Simulation summary

## zinc-blende mercury(II) selenide, biaxially strained by +2.4% in the (111) plane
r²SCAN results
cell volume per atom: 30 A^3/atom
experiment: unstrained HgSe (F-43m): volume 28.07 Å³/atom (diffraction)

## RbNaH2O2 (Pm), +2% biaxial strain in the (001) plane
PBE results
cell volume per atom: 18 A^3/atom

## orthorhombic VWO5 (Amm2)
CHGNet 0.3.0 (machine-learned potential) results
cell volume per atom: 13 A^3/atom

## hexagonal Co2PtNiAs2 (P-62m)
PBE results
cell volume per atom: 13 A^3/atom

## rhombohedral Au2In3Sb (R3m), biaxially strained by +1% in the (0001) plane
PET-OMat-S (machine-learned potential) results
cell volume per atom: 26 A^3/atom

## tetragonal NbCoAl2 (P4/mmm)
PBEsol results
cell volume per atom: 14 A^3/atom

## monoclinic Ga3AlPAs3 (Cm), biaxially strained by +1.6% in the (010) plane
PBEsol results
cell volume per atom: 23 A^3/atom

## orthorhombic InSnO3Br (Pmmm), biaxially strained by +2.4% in the (001) plane
MACE-MPA-0 (machine-learned potential) results
cell volume per atom: 17 A^3/atom

## Al2PAs (R3m)
PET-OMat-S (machine-learned potential) results
cell volume per atom: 22 A^3/atom

## rhombohedral In3Ga2P5 (R3m)
PET-OMat-S (machine-learned potential) results
cell volume per atom: 24 A^3/atom

## antiperovskite Ca3NBi (Pm-3m)
PBEsol results
cell volume per atom: 23 A^3/atom
experiment: volume 23.36 Å³/atom (diffraction)

## tetragonal LaMnGa2 (P4/mmm)
MACE-MPA-0 (machine-learned potential) results
cell volume per atom: 20 A^3/atom

## hexagonal YIn3Si2 (P6/mmm)
PBEsol results
cell volume per atom: 23 A^3/atom

## rhombohedral CoNi4Si10 (R-3m), uniaxial strain ∥ [0001]: -1.5%
r²SCAN results
cell volume per atom: 13 A^3/atom

## trigonal CdZn5S5Se (P3m1), biaxially strained by +1% in the (11-20) plane
PBE+D3 results
cell volume per atom: 21 A^3/atom

## TiReSe4 (P-6m2), at 1.5 GPa
PBE+D3(BJ) results
cell volume per atom: 20 A^3/atom

## B2 YZn
r²SCAN results
cell volume per atom: 23 A^3/atom
experiment: volume 22.90 Å³/atom (diffraction)

## cubic perovskite caesium lead chloride
PBEsol results
cell volume per atom: 35 A^3/atom
experiment: volume 35.22 Å³/atom (diffraction)

## MgZnSi2O6 (R3), -2.4% uniaxial strain along [11-20]
rigid-ion Morse (force field) results
cell volume per atom: 9 A^3/atom

## monoclinic CuSe2O5 (copper(II) diselenite) (C2/c)
r2SCAN+D3(BJ) results
remark: not the ground state
cell volume per atom: 14 A^3/atom
experiment: volume 13.97 Å³/atom (292 K, diffraction)

## CsCl-type cobalt monoaluminide, uniaxial strain ∥ [001]: +0.75%
PET-MAD-S 1.6 (machine-learned potential) results
cell volume per atom: 11 A^3/atom

## γ-indium(II) selenide, biaxially strained by -0.5% in the (0001) plane
PBE+D3(BJ) results
cell volume per atom: 29 A^3/atom

## trigonal PbHgSeTe (P3m1)
PET-OMAD-S (machine-learned potential) results
cell volume per atom: 36 A^3/atom

## monoclinic Bi4PO4I (C2/m)
MACE-MPA-0 (machine-learned potential) results
cell volume per atom: 21 A^3/atom

## tetragonal Ba2YNbO6 (barium yttrium niobate) (P4/mmm), P4/mmm ordered phase, 67% dissimilar pairs
PBE results
cell volume per atom: 16 A^3/atom
experiment: Ba2YNbO6 (Fm-3m): volume 14.99 Å³/atom (diffraction)

## HfZrO4 (Pc), at 2.5 GPa
PBE results
cell volume per atom: 12 A^3/atom

## hexagonal WN (tungsten mononitride) (P63/mmc)
PBE results
cell volume per atom: 10 A^3/atom
experiment: WN (P-6m2): volume 10.23 Å³/atom (diffraction)

## monoclinic HfTa3Si2Ge2 (Pm), at a pressure of 3 GPa
PBEsol results
cell volume per atom: 16 A^3/atom

## orthorhombic VMoCo2Si2 (Pmn21), biaxially strained by +1.5% in the (001) plane
PET-MAD-S 1.6 (machine-learned potential) results
cell volume per atom: 12 A^3/atom

## rhombohedral Zr2VNb2N5 (R3m)
WC results
cell volume per atom: 11 A^3/atom

## monoclinic MgCdZn2Se4 (Pm), biaxially strained by +0.8% in the (001) plane
PBE results
cell volume per atom: 26 A^3/atom

## CaCo2O4 (Cmcm)
LDA results
cell volume per atom: 9 A^3/atom